DFT results

We ran r²SCAN on ordered In0.8Al0.2N [R3m] and found that its cell volume per atom is 14.5 Å³/atom.
When NiSrF6 [R-3m] is calculated with PBEsol, the cell volume per atom is 12.1 Å³/atom. When it is measured, the volume is 12.02 Å³/atom (diffraction).